| formula | space group | system | experiment | method | remark | result |
|---|---|---|---|---|---|---|
| rhombohedral ZrNb<sub>3</sub>O<sub>6</sub> | R-3 | - | - | r2SCAN | doubtful | electron effective mass m* 2.47 m₀ |
| rhombohedral CuPtF<sub>6</sub> | R-3 | ε_[0001] = -2%, uniaxial | - | SevenNet-0 (machine-learned potential) | without LO-TO splitting | highest phonon wavenumber at q = 0 (without LO–TO splitting) 518 cm^-1 |
| Ca6ZrSe8 | Fm-3m | at 2 GPa | - | LDA | - | volume per atom 25 Å^3/atom |
| monoclinic Be<sub>2</sub>Zn<sub>4</sub>Se<sub>2</sub>TeS<sub>3</sub> | Cm | - | - | PBEsol | - | volume per atom 20 Å^3/atom |
| monoclinic Sr<sub>3</sub>Ca<sub>3</sub>Ag<sub>4</sub>Zn<sub>2</sub> | C2/m | - | - | rev-vdW-DF2 | doubtful: it includes the strain energy of another functional's geometry | ΔH<sub>mix</sub> relative to Ca<sub>3</sub>Ag<sub>2</sub>Zn (Cmmm) and Sr<sub>3</sub>Ag<sub>2</sub>Zn (Cmmm) 17.21 meV atom⁻¹ |
| chalcopyrite ZnSiN<sub>2</sub> | - | biaxial ε<sub>∥</sub> = -1%, (110) plane | ZnSiN2 (Pna21): refractive index 2.18 (film, at 676.4 nm, in the basal plane, TM guided mode, assumed to be n_y) | PBEsol | - | lowest Γ-point phonon frequency excluding acoustic modes (imaginary reported as negative) 178.6 cm^-1; average ε<sub>∞</sub> 5.242; n<sub>∞</sub> (orientational average) 2.289 |
| trigonal TiMo<sub>3</sub>C<sub>2</sub>N<sub>2</sub> | P-3m1 | - | - | HSE06 | - | computed E<sub>gap</sub> 0.0 eV |
| hexagonal TiPtCu | P-6m2 | - | - | PET-OMAD-S (machine-learned potential) | - | modulus of rigidity (Hill average) 43.62 GPa; Young's modulus (Voigt–Reuss–Hill average) 121.4 GPa; elastic stiffness constant C<sub>11</sub> 294.1 GPa; elastic stiffness constant C<sub>12</sub> 204.1 GPa; elastic stiffness constant C<sub>13</sub> 91.41 GPa; elastic stiffness constant C<sub>33</sub> 321.3 GPa |
| rhombohedral SrBi<sub>2</sub>Sc<sub>2</sub>O<sub>7</sub> | R32 | - | - | r2SCAN+D3(BJ) | - | lowest Γ-point phonon frequency excluding acoustic modes (imaginary reported as negative) -48.74 cm^-1; average ε<sub>∞</sub> 3.638; n<sub>∞</sub> (orientational average) 1.907; optical anisotropy Δn (n<sub>e</sub> − n<sub>o</sub>) -0.132 |
| tetragonal Si<sub>2</sub>GeC | P-4m2 | - | - | HSE06 | - | volume per atom 15 Å^3/atom |
| cubic Cs<sub>2</sub>PoBr<sub>6</sub> | Fm-3m | - | volume 36.87 Å³/atom (diffraction) | r2SCAN | - | volume per atom 39 Å^3/atom |
| tetragonal BaCu<sub>2</sub>O<sub>4</sub> | I4<sub>1</sub>/a | - | - | r2SCAN | doubtful | direction-averaged hole mass m<sub>h</sub> (harmonic mean) 4.404 m₀ |